How well do first-principles methods describe tetragonal Nb3Si?

Band gap. Calculations give 0.00 eV with r2SCAN+rVV10, 0.00 eV with revTPSS, 0.00 eV with DFT (r2SCAN), 0.00 eV with rev-vdW-DF2, 0.00 eV with DFT-LDA, 0.00 eV with BLYP, 0.00 eV with DFT (PBEsol) and 0.00 eV with r2SCAN+SOC. Measurements give 0 eV (Ti3P type, a metal, no gap).

Lattice constant c. Calculations give 5.206 Å with DFT (r2SCAN). Experiment gives 5.18 Å (Ti3P type), 5.189 Å (Ti3P type, powder X-ray diffraction) and 5.19 Å (Ti3P type).

Density. Calculations give 7.49 g/cm³ with DFT (r2SCAN), 7.6 g/cm³ with revTPSS and 7.53 g/cm³ with r2SCAN+rVV10. In the lab it is 7.52 g/cm³ (Ti3P type, from lattice parameters).

Superconducting temperature. Calculations give 0.35 K with PBEsol, by Allen and Dynes formula, 0.3 K with anisotropic Eliashberg theory in PBEsol, 0.3 K with isotropic Eliashberg theory in PBEsol, 0.31 K with DFT (PBEsol) and 0.35 K with PBEsol, by McMillan's formula. Experiment gives 0.29 K (Ti3P type).

Volume. Calculations give 17.1 Å³/atom with MACE-MPA-0 (machine-learned potential), 16.9 Å³/atom with r2SCAN+rVV10, 17.24 Å³/atom with CHGNet 0.3.0 (machine-learned potential), 16.63 Å³/atom with DFT (PBEsol), 17.01 Å³/atom with DFT (r2SCAN) and 16.76 Å³/atom with revTPSS. In the lab it is 16.95 Å³/atom (diffraction).

Melting point. Calculations give 2281 K with PET-MAD, by thermodynamic integration, by a universal potential. In the lab it is 1945 °C, or 2218 K (Ti3P type, incongruent), 1980 °C, or 2253 K (Ti3P type, incongruent) and 1920 °C, or 2193 K (Ti3P type, incongruent, peritectic).